Simulation summary

Formula & Symmetry & System & lab value & Method & Remark & Result \\
\hline
Co & Fm-3m & +1.5% uniaxial strain along [111] & unstrained Co (fcc, Fm-3m): saturation moment per atom = 1.7 μB (approximate value) & revPBE & - & net magnetization 1.7 μB/atom \\
magnesium metagermanate & P4mm, No. 99 & at 0.5 GPa & - & DFT-LDA & - & CBM effective mass 0.24 m₀ \\
Co₃Pt₂Cu₃ & P4mm, No. 99 & - & - & GGA-PBEsol & - & average volume per atom 12 Å³ per atom \\
barium metatitanate & Amm2, No. 38 & +1.5% biaxial strain in the (001) plane & unstrained BaTiO3 (Amm2): volume = 12.87 Å³/atom (diffraction) & GGA-PBE & - & average volume per atom 14 Å³ per atom \\
SnZnS₂ & R-3m, No. 166 & +3% uniaxial strain along [0001] & - & LDA+U & - & calculated lowest direct bandgap 0.834 eV \\
HfSiC₂ & P6₃mc, No. 186 & -0.8% biaxial strain in the (0001) plane & - & mBJ & - & CBM effective mass 0.63 m₀ \\
MgZnO₂ & P3m1, No. 156 & -3% uniaxial strain along [0001] & - & GGA-PBE & - & cell length a 3.331 Å; length of lattice vector c 5.052 Å; mass density 4.162 g/cc; mean nearest-neighbour distance 1.992 Å; min. O–1NN distance 1.984 Å; maximum first-shell O–neighbour separation r_max 2.006 Å \\
In2GaAlP4 & P-4m2 & - & - & GGA-PBE & - & S-wave velocity of the polycrystalline material 3.117 km s⁻¹; elastic Debye temperature θ_D 360.3 K \\
Ba₂SbTaO₆ & Fm-3m, No. 225 & - & - & GGA-PBE & - & formation energy per atom -2.5 eV atom⁻¹ \\
CoSBr & Pmmn, No. 59 & - & - & rev-vdW-DF2 & - & mass density 4.851 g/cc; mean nearest-neighbour distance 2.287 Å; cell length a 3.389 Å; b-axis length 4.395 Å; length of lattice vector c 7.854 Å; avg. NN distance at the Co site (6 neighbors) 2.298 Å \\
Ir₂Ni₂SiGe₃ & Pm, No. 6 & - & - & GGA-PBEsol & - & cell length a 5.419 Å; b-axis length 3.464 Å; length of lattice vector c 5.953 Å; mass density 11.11 g/cc; mean nearest-neighbour distance 2.370 Å; cell angle beta (conventional cell) 90.25 deg \\
Eu₂Cu₉Mn₃As₇ & Pm, No. 6 & - & - & PBE+U & - & formation energy per atom -0.3 eV atom⁻¹ \\
TiO2-II & Pbcn & - & TiO2 (P42/mnm): volume = 10.38 Å³/atom (diffraction) & GGA-PBEsol & - & average volume per atom 10 Å³ per atom \\
α-manganous sulfide & Fm-3m, No. 225 & - & C12 = 74 GPa (NaCl structure), C44 = 52 GPa (NaCl structure), ordered moment = 5 μB (α, for Mn, 4.2 K) & WC & not the ground state & elastic stiffness c12 19.15 GPa; elastic stiffness c44 28.97 GPa; maximum local spin moment 4.125 μB; Poisson's ratio (Hill) 0.240; longitudinal sound speed in the polycrystalline material 5.117 km s⁻¹; S-wave velocity of the polycrystalline material 2.993 km s⁻¹ \\
LuAgSe₂ & P2₁2₁2₁, No. 19 & +1.2% uniaxial strain along [100] & - & HSE06@PBE & - & calculated lowest direct bandgap 2.203 eV \\
yttrium orthoniobate & P-4m2, No. 115 & at 2 GPa & YNbO4 (C2/c) at ambient pressure: optical gap = 4.3 eV (luminescence excitation spectrum) & GW (G0W0@PBE) & - & calculated lowest direct bandgap 3.132 eV \\
tungsten(VI) sulfide & Pm-3m, No. 221 & +3% biaxial strain in the (001) plane & - & GGA-PBEsol & doubtful & strain-induced change in total energy 30.83 meV atom⁻¹ \\
Cd₄Zn₂Se₃Te₃ & Cm, No. 8 & -3.6% uniaxial strain along [010], other dimensions held & - & PET-OMAD-S+D3(BJ) (machine-learned potential) & - & strain-induced change in total energy 8.830 meV atom⁻¹; axial stress under uniaxial loading (tensile positive) -2.843 GPa \\
HfTi3N4 & P4/mmm & -1.5% biaxial strain in the (100) plane & - & GFN1-xTB (tight binding) & - & average volume per atom 9 Å³ per atom \\
MgCu₃O₄ & P-43m, No. 215 & at 12 GPa & - & CHGNet 0.3.0 (machine-learned potential) & - & average volume per atom 11 Å³ per atom \\
lithium bromide & Fm-3m, No. 225 & on the lattice of LiCl & unstrained LiBr (NaCl type, Fm-3m): static permittivity = 13.2 (infrared reflectivity oscillator fit) & GGA-PBEsol & - & low-frequency dielectric constant 8 \\
zirconium(I) chloride & F-43m, No. 216 & - & ZrCl (R-3m): volume = 22.37 Å³/atom (diffraction) & DFT-LDA & - & average volume per atom 22 Å³ per atom \\
hcp metallic silver & - & +0.75% biaxial strain in the (11-20) plane & unstrained Ag (P63/mmc): volume = 17.81 Å³/atom (diffraction) & SCC-DFTB (tight binding) & - & average volume per atom 19 Å³ per atom \\
AgAlPt3O8 & R3m & - & - & GGA-PBE & - & calculated lowest direct bandgap 1.125 eV \\
InGa₂AsSb₂ & P3m1, No. 156 & - & - & GGA-PBEsol & - & cell length a 4.316 Å; length of lattice vector c 10.62 Å; mass density 5.551 g/cc; mean nearest-neighbour distance 2.618 Å; min. As–1NN distance 2.587 Å; maximum first-shell As–neighbour separation r_max 2.624 Å \\
Rb₂Cr₂Ni₂O₇ & P-31m, No. 162 & - & - & PBE+U & - & cell length a 5.311 Å; length of lattice vector c 6.967 Å \\
Mg₂CuZnO₄ & Amm2, No. 38 & - & - & MACE-MPA-0 (machine-learned potential) & - & lowest q = 0 optical phonon frequency ν_opt (minus sign if imaginary) 59.53 cm⁻¹ \\
TaNbV₃Mn & R3m, No. 160 & - & - & MACE-MPA-0 (machine-learned potential) & - & Voigt–Reuss–Hill shear modulus 86.65 GPa; E_Hill 229.4 GPa; elastic stiffness c11 322.0 GPa; elastic stiffness c12 145.2 GPa; elastic stiffness c13 167.3 GPa; elastic stiffness c33 357.9 GPa \\
MgGe₂PbO₅ & P3m1, No. 156 & at 1 GPa & - & rVV10 & doubtful: the gap is so narrow that the bands may be crossed or inverted & calculated lowest direct bandgap 0.151 eV \\
In₂NAs & Pmn2₁, No. 31 & +1.2% biaxial strain in the (001) plane & - & GGA-PBE & - & maximum first-shell In–neighbour separation r_max 2.301 Å; (001) out-of-plane strain -1.101 % \\
Mo4InSe8 & F-43m & - & - & GGA-PBE & - & maximum local spin moment 0.003 μB \\
LiGaAs₂O₇ & C2, No. 5 & - & - & HSE06 hybrid DFT & - & calculated band-gap energy 4.7 eV \\